With r²SCAN, we obtain for a (211)-oriented surface of Rh₃Ge (space group No. 140) a vacuum work function of 4.7 eV. With r²SCAN, we obtain for a (010)-oriented surface of Rb₂NaAu₇ (space group No. 65) a surface energy of 0.5 J/m². Calculations on SrYScTe₄ (space group No. 10) with r²SCAN yield a total magnetic moment per atom of 0.0 μB per atom. Calculations on tetragonal NaTaO₃ with r²SCAN yield a V/N of 12 Å³/atom. As measured, NaTaO3 (Pnma) has a volume of 12.54 Å³/atom (diffraction). Calculations on the (11-1) surface of ZnAl2Se2S2 (space group C2) with r²SCAN (remark: may be polar) yield a surface energy of 0.6 J/m². Calculations on HfOS (space group No. 198) with HSE06 yield a theoretical bandgap of 4.0 eV. Calculations on Nd4ZnS3 (space group I4/mmm) with r²SCAN yield an excess of the DOS just below EF over the DOS just above EF of -8.8 % and an electronic density of states N(E) just above or just below EF, whichever is smaller of 0.35 per eV per atom. With r²SCAN, we obtain for Hf₂Zr₃In₃ (space group No. 193) (remark: the magnetic order is undecided) a total magnetic moment per atom of 0.1 μB per atom. Calculations on a (210)-oriented surface of POBr₂F (space group No. 62) with r2SCAN+rVV10 yield a surface energy of 0.1 J/m². With r2SCAN+U, we obtain for Na3Fe(BO3)2 (space group P21/c) a bulk modulus B0 of 61 GPa. Calculations on HfZr₄C₄ (space group No. 87) with r²SCAN yield a shear modulus of elasticity of 141 GPa and a modulus of elasticity in tension of 340 GPa. Calculations on Y2MnRu3 (space group P63/mmc) with r²SCAN yield a D_calc of 8.31 g/cc, an E_hull (compound itself excluded from the hull) of -2 meV atom⁻¹, an E_coh per atom of 5.37 eV per atom and a density of states at the Fermi level of 0.77 per eV per atom. Calculations on CuCd₂AlSe₄ (space group No. 121) with r²SCAN yield a V/N of 25 Å³/atom. With r²SCAN, we obtain for a (110)-oriented surface of Nd₂MnGa₆ (space group No. 225) a surface energy of 1.2 J/m². Calculations on double perovskite NaLa₂TaO₆ with r²SCAN yield a shear modulus of elasticity of 56 GPa and a modulus of elasticity in tension of 143 GPa. Calculations on MnIr₅ (space group No. 10) with r²SCAN yield a shear modulus of elasticity of 194 GPa and a modulus of elasticity in tension of 483 GPa. With r²SCAN, we obtain for LaTi2Rh2 (space group I4/mmm) a D_calc of 7.34 g/cc, an E_hull (compound itself excluded from the hull) of 40 meV atom⁻¹, an E_coh per atom of 5.52 eV per atom and a density of states at the Fermi level of 0.93 per eV per atom. Calculations on CaWO₄ (space group No. 88) with r2SCAN+U yield an αV/3 (r2SCAN+U, full QHA, 300 K) of 12.6 ppm/K and a r²SCAN+U fraction of the positive part of CTE(300 K) compensated by modes with γi < 0 of 0.00 %. As measured, CaWO4 (I41/a) has a linear thermal expansion coefficient of 14.1 10⁻⁶/K (scheelite, polycrystal, 298 to 1123 K, dilatometry). With r2SCAN+rVV10, we obtain for the (001) surface of chalcopyrite CdSnP2 (space group I-42d) (remark: may be polar) a surface energy of 0.9 J/m². Calculations on ordered In₀.₇₅Al₀.₂₅Sb (space group No. 215) with r2SCAN+rVV10 yield an E_form of -0.2 eV per atom. With r²SCAN, we obtain for MnRh4 (space group I4/m) a V/N of 14 Å³/atom. Calculations on Sn₂O₃ (space group No. 14) with the Wannier-Mott model (on r2SCAN's masses and permittivity) (remark: by the Wannier-Mott model) yield a theoretical binding energy of the exciton associated with the optical gap of 0.19 eV. Calculations on SrSeO4 (space group I41/a) with HSE06 yield a theoretical bandgap of 5.9 eV. With r²SCAN, we obtain for Hf₂S (space group No. 194) a total magnetic moment per atom of 0.0 μB per atom. With r2SCAN+rVV10, we obtain for Ag2GeO3 (space group P212121) a shear modulus of elasticity of 17 GPa and a modulus of elasticity in tension of 48 GPa. Calculations on a (112)-oriented surface of RbHCl₂ (space group No. 140) with r²SCAN yield a surface energy of 0.1 J/m². With r²SCAN, we obtain for the (211) surface of Cu3Ni4ScO12 (space group Im-3) a surface energy of 1.4 J/m². With optB86b-vdW, we obtain for TbThC (space group No. 160) (remark: 4f moments left out; the magnetic order is undecided) a total magnetic moment per atom of 0.1 μB per atom. Calculations on BaBe₂P₂ (space group No. 139) with LAK yield a V/N of 18 Å³/atom. Calculations on a (100)-oriented surface of LiCaAs (space group No. 62) with r2SCAN+rVV10 yield a surface energy of 1.0 J/m². With HSE06, we obtain for chalcopyrite MgSnP₂ a theoretical minimum vertical gap between the valence and conduction bands of 2.14 eV. Calculations on Ge₂MoO₆ (space group No. 15) with r2SCAN+U yield a D_calc of 4.70 g/cc and an E_hull (compound itself excluded from the hull) of 109 meV atom⁻¹.